Simulation summary

Compound	Space group	System	Functional	Remark	Result	experiment
rhombohedral chromic bromide	-	sheet, 1L nanosheet	LDA	-	largest atomic spin magnetic moment 2.889 Bohr magnetons	-
rock-salt tin antimonide(001) surface	-	film thickness 15.2 Å	PBEsol	-	electronic DOS in a window of about ±0.2 eV centered on the Fermi energy 0.519 states/eV per atom	-
In2AlP2As(010) surface	#44	film thickness 12.4 Å	PBE	-	E_vac − E_CBM 3.97 eV	-
1T-hafnium(IV) sulfide	#164	sheet, 3-layer-thick film	r²SCAN+D3(BJ)	-	cleaving energy 0.35 J m⁻²	-
Sc2In(10-10) surface	#194	film thickness 17.3 Å	PBEsol	-	average nearest-neighbor distance 2.934 Å; film thickness measured between the outermost atomic centers 15.84 Å; shortest interatomic distance d_min 2.816 Å	-
Ag3In	-	(111) film, roughly 10 Å in thickness, outermost Ag sites occupied by Li	PBEsol	-	electronic DOS in a window of about ±0.2 eV centered on the Fermi energy 0.588 states/eV per atom	-
TaMoS2Se2	#6	sheet, 2-layer-thick film	PBE+D3(BJ)	-	electron work function 5.68 eV	-
tetragonal barium dioxide(001) surface	-	film thickness 10.3 Å	HSE06@PBE	-	E_vac − E_CBM 1.62 eV	-
B1 yttrium(III) nitride	-	neutral vacant N site, yttrium-rich, 32 atoms/cell	PBE	-	defect formation energy -0.15 eV	-
AsSb3Se6	#8	-	PBE+D3(BJ)	-	unit-cell edge length a 6.863 Å; b 3.959 Å; cell length c 18.66 Å; calculated density 6.032 g/cm^3; average nearest-neighbor distance 2.784 Å; mean nearest-neighbour (NN) distance of arsenic for a coordination number of 6 2.749 Å	-
cubic gallium monoarsenide	-	-	PET-OMat-S (machine-learned potential)	-	longitudinal wave velocity of the polycrystalline aggregate 4.674 km/s; transverse elastic wave velocity in the polycrystal 2.762 km/s; Debye temperature from elastic wave velocities 316.6 K	longitudinal speed of sound = 5.24 km/s, transverse speed of sound = 3.35 km/s (single crystal, 300 K, piezoelectrically active shear mode), Debye temperature = 360 K (effective value at 300 K)
ZnSiN2	R3m	-	optB88-vdW	-	theoretical electronic band gap 0.91 eV	-
silicon ditelluride	#164	sheet, 5-layer-thick film	r²SCAN+D3(BJ)	-	electron work function 4.85 eV	-
Ir5CoAl6	Cmmm	neutral Al vacancy (next to 6 Al, 1 Co and 7 Ir), 36-atom cell	PBE	-	electronic DOS in a window of about ±0.4 eV centered on the Fermi energy 0.208 states/eV per atom; cell spin magnetic moment 0.000 Bohr magnetons; largest atomic spin magnetic moment 0.000 Bohr magnetons	-
Fe4Co(0001) surface	#166	film thickness 8.2 Å	MEAM (force field)	-	surface energy σ 2.72 J m⁻²	-
niobium monophosphide	#109	Sn substituting for P, 1 out of 18	SevenNet-0 (machine-learned potential)	-	substitutional energy 2.53 eV	-
boron monophosphide	#187	sheet, 1L nanosheet	optB86b-vdW	-	E_vac − E_CBM 4.30 eV	-
monoclinic GaAlO3	C2/m	(100) surface, 11.7 Å film	PBEsol	-	ionization energy 6.83 eV	-
Na4H3F	P4/mmm	(110) surface, 9.5 Å film	HSE06@PBE	-	theoretical electronic band gap 4.26 eV	-
MgZn3S2Se2	#156	Cd substituting for Zn (next to 4 Se), 1 out of 12	PBEsol	-	substitutional energy 0.41 eV	-
ilmenite lithium metaniobate	-	-	SevenNet-0 (machine-learned potential)	-	enthalpy of formation -2.49 eV/atom	LiNbO3 (rhombohedral, R3c): formation enthalpy = -1342 kJ/mol, or -2.782 eV/atom (powder, 298 K, oxide melt solution calorimetry with thermochemical cycle)
CdHgSeTe	P3m1	-	PBEsol+D3(BJ)	doubtful: it includes the strain energy of another functional's geometry	enthalpy of formation -0.18 eV/atom	-
AlGaN2	Pmc21	-	PBEsol	-	calculated density 4.745 g/cm^3; average nearest-neighbor distance 1.905 Å; mean nearest-neighbour (NN) distance of gallium for a coordination number of 4 1.949 Å; mean nearest-neighbour (NN) distance of aluminum for a coordination number of 4 1.894 Å	-
cubic indium monophosphide	#216	-	GFN1-xTB (tight binding)	-	volume per atom 26.7 Å3/atom	volume = 25.41 Å³/atom (diffraction)